First-principles data

## orthorhombic AgCrSnSe₂S₂ in Imm2
r²SCAN results
bulk modulus B0: 70 GPa

## monoclinic SrLaMnTaO₆ in Pc
r²SCAN+U results
bulk modulus B0: 149 GPa

## orthorhombic La₅Si₂Te₂ in Cmce
r²SCAN results
bulk modulus B0: 57 GPa

## BiTa3O9 in P21/m
r²SCAN results
bulk modulus B0: 120 GPa

## tetragonal Sc₂BiO in P4/nmm
r²SCAN results
bulk modulus B0: 94 GPa

## monoclinic La₇Ir₅ in C2/m
r²SCAN results
bulk modulus B0: 68 GPa

## monoclinic Ag₂ZnSnTe₃Se in Cm
r²SCAN+rVV10 results
bulk modulus B0: 48 GPa

## tetragonal VCr₈ in I4/mmm
r²SCAN results
bulk modulus B0: 118 GPa

## LaHgPb in P63/mmc
r²SCAN results
bulk modulus B0: 55 GPa

## cubic Ag₆HgBr₈ in Fm-3m
r²SCAN results
bulk modulus B0: 38 GPa

## 24R-carborundum in R3m
r²SCAN+rVV10 results
bulk modulus B0: 230 GPa
expt.: SiC (phase not stated): bulk modulus = 224 GPa

## trigonal Ti₈Al₄C₃O in P-3m1
r²SCAN results
bulk modulus B0: 151 GPa

## Sr2Cu2ThSe5 in C2/m
r²SCAN+rVV10 results
bulk modulus B0: 50 GPa

## tetragonal Co₂Ni₄Cu in I4/mmm
r²SCAN results
bulk modulus B0: 213 GPa

## AcRh6Sn4 in P-6m2
r²SCAN results
bulk modulus B0: 153 GPa

## hexagonal Zr₂N₂Se in P6₃/mmc
r²SCAN results
bulk modulus B0: 160 GPa

## monoclinic Cu₂Ga₂Se₃S in C2
r²SCAN+rVV10 results
bulk modulus B0: 77 GPa

## HfSn2 in P6222
r²SCAN+rVV10 results
bulk modulus B0: 105 GPa

## tetragonal CaMg₁₄VO₁₆ in P4/mmm
r²SCAN+U results
bulk modulus B0: 162 GPa

## monoclinic CaThNb₂O₈ in C2
r²SCAN results
bulk modulus B0: 126 GPa

## rhombohedral Sr₃Lu₄O₉ in R3
r²SCAN results
bulk modulus B0: 127 GPa

## trigonal GeAs₄Te₇ in P-3m1
r²SCAN+D4 results
bulk modulus B0: 35 GPa

## tetragonal TiW₈ in I4/mmm
r²SCAN results
bulk modulus B0: 293 GPa

## Mg3MnO4 in R-3m
r²SCAN+U results
bulk modulus B0: 164 GPa

## monoclinic cesium bismuth double molybdate (CsBiMo₂O₈) in P2/c
r²SCAN results
bulk modulus B0: 37 GPa

## K3NdSb2O6 in P-3
r²SCAN results
bulk modulus B0: 39 GPa

## rhombohedral Sn₄As₃ in R3m
r²SCAN+rVV10 results
bulk modulus B0: 40 GPa

## monoclinic AgZnGaPo₃ in Cm
r²SCAN+rVV10 results
bulk modulus B0: 43 GPa

## tetragonal MgCdZn₂Te₄ in I-42m
r²SCAN results
bulk modulus B0: 44 GPa

## ZnInON in Pca21
r²SCAN+rVV10 results
bulk modulus B0: 141 GPa

## thortveitite-type scandium digermanate
r²SCAN+rVV10 results
bulk modulus B0: 156 GPa

## ziesite (copper(II) pyrovanadate)
r²SCAN results
bulk modulus B0: 80 GPa
expt.: bulk modulus = 53.9 GPa (single crystal, single-crystal X-ray diffraction in helium)